Calculated properties

- rhombohedral Al<sub>6</sub>C<sub>3</sub>N<sub>2</sub> (R-3m, no. 166), uniaxial [1-100] strain of -0.5%: GAM E<sub>strain</sub> 0.229 meV/atom, stress along the uniaxial loading direction (positive for tension) -1.272 GPa
- monoclinic Bi<sub>2</sub>Sb<sub>2</sub>Sc<sub>2</sub>Te<sub>9</sub> (Cm, no. 8): rev-vdW-DF2 average electron effective mass 0.96 m_e
- monoclinic Si (C2/m, no. 12), (010)-plane biaxial strain: +3.6%: rSCAN directional harmonic mean hole mass ⟨1/m<sub>h</sub>*⟩⁻¹ 0.256 m_e; vs experiment: unstrained Si (phase not stated): hole mass 0.16 m_e (smallest effective mass)
- tetragonal Al<sub>2</sub>MoRh<sub>3</sub> (P4/mmm, no. 123), uniaxial ε_[001] = +1.5%, ε<sub>⊥</sub> = 0: r²SCAN E<sub>strain</sub> 3.493 meV/atom, stress along the uniaxial loading direction (positive for tension) 5.101 GPa
- trigonal MnS<sub>2</sub>Zn (P3m1, no. 156), alternating spin-up and spin-down (10-10) planes: LDA largest atomic spin magnetic moment 3.917 μ_B
- SrPb5Te6 (C2/m): r²SCAN average electron effective mass 0.18 m_e
- tetragonal BaLu<sub>2</sub>O<sub>6</sub>Sr<sub>2</sub> (I4/mmm, no. 139): r²SCAN+D3(BJ)-ATM volume 17.0 Å3/atom
- tetragonal Cu<sub>6</sub>NiPt (P4/mmm, no. 123): PET-OMat-S (machine-learned potential) volume 12.2 Å3/atom
- rhombohedral Cd<sub>5</sub>Se<sub>7</sub>Zn<sub>2</sub> (R3m, no. 160), (0001)-plane biaxial strain: +0.5%: HSE06 a-axis lattice constant 4.268 Å, unit-cell parameter c 73.05 Å, calculated density 5.385 g/cm³, mean nearest-neighbour (NN) spacing 2.579 Å, minimum distance from Se to its nearest neighbors 2.463 Å, maximum distance from Se to its first-shell neighbors 2.659 Å
- orthorhombic Co<sub>2</sub>PuSi<sub>2</sub> (Fmmm, no. 69), uniaxial ε_[100] = +2.25%, ε<sub>⊥</sub> = 0: r²SCAN total magnetic moment per atom 0.02 μB per atom
- LiNbO3-type MgO<sub>3</sub>Ti (R3c, no. 161), (0001)-plane biaxial strain: -1%: PET-MAD-S 1.6 (machine-learned potential) volume 10.1 Å3/atom; vs experiment: unstrained MgO3Ti (R-3): volume 10.25 Å³/atom (diffraction)
- trigonal Cd<sub>2</sub>N<sub>2</sub>Sr (P-3m1, no. 164): WC enthalpy of formation -0.34 eV atom⁻¹